r2SCANh gives CuSm2BaO5 [Pnma, No. 62] a volume of 14 Å³/atom. As measured, it has a volume of 14.42 Å³/atom (diffraction). BEEF-vdW predicts that half-Heusler lithium zinc nitride has a volume of 10 Å³/atom. Experiment gives LiZnN (F-43m) a volume of 9.67 Å³/atom (diffraction). AM05 predicts that ZnNa2Ge2Se6 [I4/mcm, No. 140] has a volume of 27 Å³/atom. Experimentally, it has a volume of 25.62 Å³/atom (293 K, diffraction). r2SCAN+D4 gives Bi2Sr2O5 [Pnma, No. 62] a volume of 19 Å³/atom. HSE06+D3 gives CuBaB2O5 [C2, No. 5] a volume of 13 Å³/atom. When it is measured, the volume is 13.04 Å³/atom (diffraction). BEEF-vdW gives alpha-titanium(III) oxide a volume of 11 Å³/atom. As measured, it has a volume of 10.44 Å³/atom (diffraction). r2SCAN+D4 gives FeBaF4 [Cmc2_1, No. 36] a volume of 15 Å³/atom. Measurements on it find a volume of 15.33 Å³/atom (diffraction). r²SCAN predicts that tetragonal zinc phosphide has a volume of 18 Å³/atom. In the lab, Zn3P2 (P42/nmc) shows a volume of 18.59 Å³/atom (diffraction). r2SCAN+rVV10 predicts that trimanganese silicide [Fm-3m, No. 225] has a volume of 11 Å³/atom. When it is measured, the volume is 11.71 Å³/atom (diffraction). BEEF-vdW predicts that V2CAs MAX phase has a volume of 12 Å³/atom. r²SCAN predicts that LuFe2O4 [R-3m] has a volume of 12 Å³/atom. In experiments on LuFe2O4 (R-3m), the volume is 12.34 Å³/atom (diffraction). r2SCAN+rVV10 predicts that Sn3CdCs2Se8 [P2_12_12_1, No. 19] has a volume of 33 Å³/atom. As measured, it has a volume of 33.44 Å³/atom (293 K, diffraction).